Computed values

Task: estimate the MACE-MPA-0+D3(BJ) (machine-learned potential) result for Na2O8IBr (I-4m2) (remark: doubtful: it relaxed to a cell whose proportions differ from the given one's by over 8%; without LO-TO splitting).
Answer: highest optical phonon frequency at Γ 848 1/cm

Task: estimate the PET-MAD-S 1.6+D3(BJ) (machine-learned potential) result for cinnabar-type HgSe (P3221) (remark: without LO-TO splitting).
Answer: highest optical phonon frequency at Γ 226 1/cm
Experiment gives HgSe (F-43m) a highest zone-centre phonon of 133 cm⁻¹ (90 K, Raman scattering).